vdW-DF-cx run on KCu₃S₂ [C2/m] finished: a-axis lattice constant = 14.429 Å, lattice constant b = 3.847 Å, cell length c = 8.154 Å, angle between the a and c axes = 113.00 degrees [measured: a = 14.773, b = 3.946, c = 8.182 Å (single crystal, X-ray diffraction, on the paper's own axes)]
LAK run on α-NbO₂ [I4₁/a] finished: heat of formation = -2.9 eV/atom [measured: formation enthalpy -796 kJ/mol (298 K, thermochemical tables)]
B3LYP run on rock-salt CrN [Fm-3m] finished: theoretical energy band gap = 1.7 eV
rev-vdW-DF2 run on Ca(OH)₂ [P3̄m1] (remark: without LO-TO splitting) finished: top zone-centre optical mode = 3632 cm-1 [measured: highest zone-centre phonon 3640 cm⁻¹ (portlandite, powder, FTIR transmittance in KBr pellet)]